{"compound": "InSbS3", "space_group": "R3m", "method": "r2SCAN+rVV10", "static permittivity": 53.5}
{"compound": "orthorhombic KGaO2", "space_group": "Pna21, no. 33", "method": "r2SCAN", "static permittivity": 8.0}
{"compound": "AlN", "space_group": "Fm-3m", "method": "r2SCANh", "static permittivity": 17.5, "measured": "AlN (P63mc): static permittivity 8.7 (ceramic, at 1 MHz)"}
{"compound": "monoclinic TaVO5", "space_group": "P21/c, no. 14", "method": "r2SCAN+U+rVV10", "static permittivity": 29.2}
{"compound": "orthorhombic SrSi2O5", "space_group": "Pnma, no. 62", "method": "r2SCAN+rVV10", "static permittivity": 7.5}
{"compound": "orthorhombic LiMg2TaN3F", "space_group": "Amm2, no. 38", "method": "r2SCAN", "static permittivity": 43.6}
{"compound": "AgAu4I3Br2", "space_group": "C2221", "method": "HSEsol", "static permittivity": 6.0}
{"compound": "SmY2Ta3O12", "space_group": "C2/c", "method": "r2SCAN", "static permittivity": 19.0}
{"compound": "orthorhombic Na2W2O7", "space_group": "Pnma, no. 62", "method": "r2SCAN", "static permittivity": 118.0, "measured": "Na2W2O7 (Cmce): static permittivity 8.1 (ceramic, microwave frequency)"}
{"compound": "monoclinic Al2CrV3O12", "space_group": "C2/m, no. 12", "method": "r2SCAN+U, with HSE06's ε∞", "static permittivity": 22.3}
{"compound": "rhombohedral GeTe", "method": "r2SCAN+rVV10", "static permittivity": 83.2}
{"compound": "monoclinic ZnMoO4", "space_group": "P2/c, no. 13", "method": "r2SCANh", "static permittivity": 19.2, "measured": "ZnMoO4 (P-1): static permittivity 8.67 (ceramic, microwave frequency)"}
{"compound": "SmTaO4", "space_group": "Cmc21", "method": "r2SCAN", "static permittivity": 41.4}
{"compound": "triclinic WMoS8", "space_group": "P1, no. 1", "method": "r2SCAN+rVV10", "static permittivity": 7.1}
{"compound": "monoclinic Ga2AlAs3", "space_group": "C2, no. 5", "method": "HSEsol", "static permittivity": 11.7}
{"compound": "tetragonal GeSiO4", "space_group": "I-4, no. 82", "method": "r2SCAN", "static permittivity": 4.3}
{"compound": "VO2F", "space_group": "C2/m", "method": "r2SCAN+U", "static permittivity": 45.2}
{"compound": "orthorhombic CsCdAuTe2", "space_group": "Cccm, no. 66", "method": "r2SCANh", "static permittivity": 11.0}
{"compound": "rhombohedral Zn3BeS4", "space_group": "R3m, no. 160", "method": "r2SCANh", "static permittivity": 8.2}
{"compound": "tetragonal LiZnAlAs2", "space_group": "P-4m2, no. 115", "method": "HSEsol", "static permittivity": 12.3}
{"compound": "trigonal Cu2SnSiSe4", "space_group": "P3121, no. 152", "method": "r2SCANh", "static permittivity": 31.7}
{"compound": "tetragonal HgZnSi2As4", "space_group": "I-4, no. 82", "method": "HSEsol", "static permittivity": 13.9}
{"compound": "NiTa2O6", "space_group": "Pbcn", "method": "r2SCAN+U, with HSE06's ε∞", "static permittivity": 18.4, "measured": "NiTa2O6 (P42/mnm): static permittivity 25 (ceramic, at microwave frequencies)"}
{"compound": "monoclinic Ga3AlN4", "space_group": "Cm, no. 8", "method": "r2SCAN", "static permittivity": 9.4}
{"compound": "CrNbO4", "space_group": "P2/c", "method": "PBEsol+U", "static permittivity": 25.4, "measured": "CrNbO4 (P42/mnm): static permittivity 22 (ceramic, at 4 GHz)"}
{"compound": "orthorhombic Na4Hf3O7(O2)", "space_group": "P212121, no. 19", "method": "r2SCAN0", "static permittivity": 15.0}
{"compound": "monoclinic Zn16Zr15TiN32", "space_group": "Pm, no. 6", "method": "r2SCAN", "static permittivity": 13.8}
{"compound": "MoTe2", "space_group": "P63/mmc", "method": "HSE06+D3", "static permittivity": 17.8, "measured": "static permittivity 22.3 (2H, in the basal plane, infrared reflectivity)"}
{"compound": "brannerite-type ZnV2O6", "space_group": "C2/m", "method": "r2SCAN+U", "static permittivity": 19.6, "measured": "static permittivity 14.6 (polycrystal, microwave dielectric measurement)"}
{"compound": "monoclinic Gd2Si2O7", "space_group": "C2/m, no. 12", "method": "r2SCAN, with HSE06's ε∞", "static permittivity": 9.1}
{"compound": "tetragonal BaHfP2", "space_group": "I-42d, no. 122", "method": "HSEsol", "static permittivity": 16.6}
{"compound": "orthorhombic Rb2HfO3", "space_group": "Cmce, no. 64", "method": "r2SCAN0", "static permittivity": 11.2}